Simulation summary

crystal & space group & system & measured & theory & result \\
\hline
Sc$_5$HfCu$_4$ & P4/mmm, #123 & point defect Zr$_{Hf}$, 1 of 4 replaced & - & r²SCAN & a-axis length 3.217 angstrom; cell length c 17.63 angstrom; mean dopant–neighbour distance over the 12 closest atoms 3.216 angstrom; volume change per atom 0.163 % \\
Hf4GeC2Bi & P-6m2 & Sb substituting for Ge, 1 in 4 & - & r²SCAN & a-axis length 3.377 angstrom; cell length c 13.91 angstrom; mean dopant–neighbour distance over the 6 closest atoms 2.923 angstrom; volume change per atom 1.163 % \\
K2Ag2GeS4 & Fddd & - & - & r²SCAN & a-axis length 6.378 angstrom; unit cell dimension b 13.38 angstrom; cell length c 21.07 angstrom \\
LaCoC$_2$ & Amm2, #38 & point defect Rh$_{Co}$, 1 of 8 replaced & - & r²SCAN & a-axis length 3.923 angstrom; unit cell dimension b 4.551 angstrom; cell length c 6.186 angstrom; mean dopant–neighbour distance over the 4 closest atoms 2.124 angstrom; volume change per atom 1.453 % \\
BaHSI & P63mc & Lu substituting for Ba, 1 in 8 & - & GGA-PBEsol & a-axis length 5.051 angstrom; cell length c 10.95 angstrom; mean dopant–neighbour distance over the 3 closest atoms 2.673 angstrom; volume change per atom -6.429 % \\
NaLaTiO$_4$ & P4/nmm, #129 & point defect S$_{O}$ (5-fold site), dopant: S, 12.5% & - & HSE & a-axis length 3.806 angstrom; cell length c 14.06 angstrom; mean separation between the doped site and its nearest neighbour (NN) 2.868 angstrom; volume change per atom 10.60 % \\
lithium iodate & P6$_3$, #173 & - & a = 5.481, c = 5.171 Å (α, single crystal), density = 4.502 g/cm³ (305 K) & GGA-PBEsol & a-axis length 5.404 angstrom; cell length c 5.062 angstrom; calculated density 4.717 g cm⁻³; nearest-neighbor distance averaged over all atoms 1.881 angstrom; shortest interatomic contact 1.834 angstrom \\
L21 MnCo$_2$Ge & - & point defect Al$_{Mn}$, 1 of 8 replaced & - & GGA-PBEsol & a-axis length 5.656 angstrom; mean dopant–neighbour distance over the 8 closest atoms 2.439 angstrom; volume change per atom 0.130 % \\
L12 Ni$_3$Fe & Pm$\bar{3}$m, #221 & point defect W$_{Ni}$, 1 of 24 replaced & - & GGA-PBEsol & a-axis length 3.505 angstrom; mean dopant–neighbour distance over the 12 closest atoms 2.514 angstrom; volume change per atom 1.418 % \\
ZnLi$_2$GeS$_4$ & Fmm2, orthorhombic & - & ZnLi2GeS4 (α, orthorhombic): density = 2.922 g/cm³ (X-ray density) & r²SCAN & a-axis length 7.454 angstrom; unit cell dimension b 7.457 angstrom; cell length c 11.32 angstrom; calculated density 2.958 g cm⁻³; nearest-neighbor distance averaged over all atoms 2.285 angstrom; Zn–neighbour distance averaged over the 4 closest atoms 2.357 angstrom \\
Nb$_2$Ni$_2$GeSi & P4mm, #99 & point defect Mo$_{Nb}$ (next to 4 Ge, 4 Nb, 4 Ni and 1 Si), 1 of 8 replaced & - & r²SCAN & a-axis length 3.567 angstrom; cell length c 6.487 angstrom; mean dopant–neighbour distance over the 13 closest atoms 2.901 angstrom; volume change per atom -0.795 % \\
AgHg$_2$AlSe$_4$ & I$\bar{4}$2m, #121 & - & - & HSE & a-axis length 6.098 angstrom; cell length c 11.65 angstrom; calculated density 6.530 g cm⁻³; nearest-neighbor distance averaged over all atoms 2.506 angstrom; shortest interatomic contact 2.406 angstrom \\
ordered Ta$_{0.5}$Nb$_{1.5}$O$_5$ & P1, #1 & - & - & r²SCAN & a-axis length 3.828 angstrom; unit cell dimension b 6.738 angstrom; cell length c 7.904 angstrom \\
ThCuAsO & P4/nmm, #129 & - & a = 3.961 Å & r²SCAN & a-axis length 3.964 angstrom; cell length c 8.464 angstrom; calculated density 9.650 g cm⁻³; nearest-neighbor distance averaged over all atoms 2.442 angstrom; Cu–neighbour distance averaged over the 4 closest atoms 2.480 angstrom \\
Ti6N & C2/m & W substituting for Ti, 1 in 24 & - & r²SCAN & a-axis length 5.108 angstrom; unit cell dimension b 8.837 angstrom; cell length c 4.743 angstrom; mean separation between the doped site and its nearest neighbour (NN) 2.079 angstrom; volume change per atom -0.596 % \\
Mg$_3$Y$_3$IrCuZn & P3, #143 & - & - & r²SCAN & a-axis length 7.580 angstrom; cell length c 3.910 angstrom \\
Zr2MnZn & P4/mmm & - & - & r²SCAN & a-axis length 4.554 angstrom; cell length c 3.307 angstrom \\
AgBC4N4 & P-43m & Y substituting for Ag, 1 in 4 & - & GGA-PBEsol & a-axis length 5.715 angstrom; mean dopant–neighbour distance over the 4 closest atoms 2.251 angstrom; volume change per atom 1.384 % \\
ScRh$_2$Pt & P4/mmm, #123 & - & - & r²SCAN & a-axis length 3.942 angstrom; cell length c 3.882 angstrom \\
TiMo3Se7Te & P1 & Bi substituting for Se (site 3 of 7), 1 in 14 & - & r²SCAN+D3(BJ) & a-axis length 3.370 angstrom; unit cell dimension b 5.868 angstrom; cell length c 13.54 angstrom; mean dopant–neighbour distance over the 3 closest atoms 2.880 angstrom; volume change per atom 1.007 % \\
HfRhPtAl & I$\bar{4}$m2, #119 & point defect Si$_{Al}$, 1 of 8 replaced & - & r²SCAN & a-axis length 4.114 angstrom; cell length c 7.424 angstrom; mean dopant–neighbour distance over the 12 closest atoms 2.814 angstrom; volume change per atom -0.204 % \\
ScBiO$_4$ & Cmmm, #65 & - & - & r²SCAN & a-axis length 6.735 angstrom; unit cell dimension b 6.992 angstrom; cell length c 3.282 angstrom \\
ε-indium monoselenide & - & point defect Mn$_{In}$ (site 1 of 2), 1 of 16 replaced & - & r²SCAN+D3(BJ) & a-axis length 4.035 angstrom; cell length c 16.61 angstrom; mean dopant–neighbour distance over the 4 closest atoms 2.555 angstrom; volume change per atom -0.969 % \\
cadmium oxide & Fm$\bar{3}$m, #225 & - & a = 4.689 Å (cubic, 300 K), density = 8.15 g/cm³ (rock-salt) & GGA-PBEsol & a-axis length 4.707 angstrom; calculated density 8.179 g cm⁻³; nearest-neighbor distance averaged over all atoms 2.353 angstrom; Cd–neighbour distance averaged over the 6 closest atoms 2.353 angstrom \\